CuAlTe2 (P3m1), at 2 GPa by MACE-MPA-0 (machine-learned potential) (remark: without LO-TO splitting) -> ω$_{max}$(Γ) 343 cm⁻¹
TaVMo (P3m1) by MACE-MPA-0 (machine-learned potential) (remark: without LO-TO splitting) -> ω$_{max}$(Γ) 229 cm⁻¹
GaYN2 (P3m1) by r²SCAN (remark: without LO-TO splitting) -> ω$_{max}$(Γ) 646 cm⁻¹
orthorhombic MnPtNi$_6$ (Pmm2) by MACE-MPA-0 (machine-learned potential) (remark: without LO-TO splitting) -> ω$_{max}$(Γ) 261 cm⁻¹
α-SnO, +0.8% biaxial strain parallel to (100) by PBE+D3(BJ) (remark: without LO-TO splitting) -> ω$_{max}$(Γ) 451 cm⁻¹
hexagonal WGe (P$\bar{6}$m2) by r²SCAN (remark: without LO-TO splitting) -> ω$_{max}$(Γ) 273 cm⁻¹
willemite-II Si$_3$N$_4$, -0.5% biaxial strain parallel to (001) by PBEsol (remark: without LO-TO splitting) -> ω$_{max}$(Γ) 926 cm⁻¹ [measured: unstrained Si3N4 (P63/m): highest zone-centre phonon 1047 cm⁻¹ (Raman)]
orthorhombic Fe$_2$CoMnB$_2$ (Fmm2) by MACE-MPA-0 (machine-learned potential) (remark: without LO-TO splitting) -> ω$_{max}$(Γ) 521 cm⁻¹
orthorhombic ordered W$_{0.5}$Mo$_{0.5}$ (Cmmm), uniaxial ε_[001] = +1.6%, ε$_⊥$ = 0 by EAM (force field) (remark: without LO-TO splitting) -> ω$_{max}$(Γ) 255 cm⁻¹
α-cristobalite SiO$_2$ by PBEsol (remark: without LO-TO splitting) -> ω$_{max}$(Γ) 1184 cm⁻¹ [measured: highest zone-centre phonon 1196 cm⁻¹ (powder, infrared spectroscopy)]
Li2VNbO6 (R3) by PET-MAD-S 1.6 (machine-learned potential) (remark: without LO-TO splitting) -> ω$_{max}$(Γ) 892 cm⁻¹
cubic CdCuAl$_4$O$_8$ (F$\bar{4}$3m) by MACE-MPA-0 (machine-learned potential) (remark: without LO-TO splitting) -> ω$_{max}$(Γ) 767 cm⁻¹
tetragonal Ru$_2$Ni$_2$Cu$_3$Al$_7$ (P4mm) by PET-OMat-S (machine-learned potential) (remark: without LO-TO splitting) -> ω$_{max}$(Γ) 396 cm⁻¹
TlI, two-dimensional crystal, in-plane ε$_{xx}$ = ε$_{yy}$ = +1% by r²SCAN (remark: without LO-TO splitting) -> ω$_{max}$(Γ) 90 cm⁻¹
AlB2-type YB$_2$ (P6/mmm) by PBE (remark: without LO-TO splitting) -> ω$_{max}$(Γ) 636 cm⁻¹
tetragonal BiYO$_2$Te (I4mm), +2.4% [100] uniaxial strain by PBE+D3(BJ) (remark: without LO-TO splitting) -> ω$_{max}$(Γ) 458 cm⁻¹
monoclinic ZrNb$_2$CrN$_4$ (Cm) by MACE-MPA-0 (machine-learned potential) (remark: without LO-TO splitting) -> ω$_{max}$(Γ) 495 cm⁻¹
tetragonal ordered W$_{0.5}$Mo$_{0.5}$O$_3$ (P4mm) by PET-OMat-S (machine-learned potential) (remark: without LO-TO splitting) -> ω$_{max}$(Γ) 963 cm⁻¹
trigonal ordered CdS$_{0.5}$Te$_{0.5}$ (P3m1) by PBEsol (remark: without LO-TO splitting) -> ω$_{max}$(Γ) 258 cm⁻¹
anatase TiO2 (I41/amd), +3% shear strain between [100] and [001] by PBEsol (remark: without LO-TO splitting) -> ω$_{max}$(Γ) 624 cm⁻¹ [measured: unstrained TiO2 (anatase, I41/amd): highest zone-centre phonon 639 cm⁻¹ (powder, Raman)]
gray antimony (Sb), +2.4% (0001) biaxial strain, out-of-plane dimension fixed by PET-OMat-S (machine-learned potential) (remark: without LO-TO splitting) -> ω$_{max}$(Γ) 119 cm⁻¹ [measured: unstrained Sb (R-3m): highest zone-centre phonon 155.8 cm⁻¹ (single crystal, 7 K, femtosecond pump-probe reflectivity)]
SnSiO4 (P63mc) by MACE-MPA-0+D3(BJ) (machine-learned potential) (remark: without LO-TO splitting) -> ω$_{max}$(Γ) 1097 cm⁻¹
orthorhombic ordered Ge$_{0.25}$Si$_{0.75}$ (Pmn2$_1$) by Tersoff (force field) (remark: without LO-TO splitting) -> ω$_{max}$(Γ) 524 cm⁻¹ [measured: Ge0.25Si0.75 (diamond-type random alloy, Fd-3m): highest zone-centre phonon 502 cm⁻¹ (film, 300 K, Raman scattering)]
trigonal ordered Hf$_{0.5}$Ti$_{0.5}$S$_2$ (P$\bar{3}$m1), +2.4% [0001] uniaxial strain by PBE+D3(BJ) (remark: without LO-TO splitting) -> ω$_{max}$(Γ) 358 cm⁻¹
HfTiN2 (P4/mmm), at 2 GPa by PBEsol (remark: without LO-TO splitting) -> ω$_{max}$(Γ) 582 cm⁻¹
trigonal Te (P3$_1$21), +1% biaxial strain parallel to (10$\bar{1}$0) by SevenNet-0+D3(BJ) (machine-learned potential) (remark: doubtful; without LO-TO splitting) -> ω$_{max}$(Γ) 123 cm⁻¹ [measured: unstrained Te (trigonal, P3121): highest zone-centre phonon 140 cm⁻¹ (300 K, Raman scattering)]
tetragonal BaTi$_3$O$_6$ (P4/mmm) by MACE-MPA-0 (machine-learned potential) (remark: without LO-TO splitting) -> ω$_{max}$(Γ) 728 cm⁻¹
HfTaPtZn (P4mm) by PET-MAD-S 1.6 (machine-learned potential) (remark: without LO-TO splitting) -> ω$_{max}$(Γ) 185 cm⁻¹
monoclinic CoRh (C2/m) by MACE-MPA-0 (machine-learned potential) (remark: without LO-TO splitting) -> ω$_{max}$(Γ) 215 cm⁻¹
YVO4 (I41/amd) by PET-OMAD-S (machine-learned potential) (remark: without LO-TO splitting) -> ω$_{max}$(Γ) 889 cm⁻¹ [measured: highest zone-centre phonon 892 cm⁻¹ (Raman scattering)]
gamma-TiAl (P4/mmm), +1% [100] uniaxial strain by EAM (force field) (remark: without LO-TO splitting) -> ω$_{max}$(Γ) 410 cm⁻¹
orthorhombic ordered Mg$_{0.5}$Zn$_{0.5}$O (Pmc2$_1$), +3% [100] uniaxial strain by PET-MAD-S 1.6 (machine-learned potential) (remark: without LO-TO splitting) -> ω$_{max}$(Γ) 558 cm⁻¹